Simulation summary

G0W0 from r²SCAN predicts that Ba5In4S7Te4 (Imm2, #44) (using the r2SCAN-rVV10 relaxed structure) has a calculated minimum direct band gap of 2.60 eV. Measurements on it find a band gap of 2.13 eV (optical absorption edge).
B3LYP gives cubic zirconium dioxide a calculated band gap of 5.2 eV. In the lab, it shows a band gap of 5.8 eV (cubic fluorite, indirect).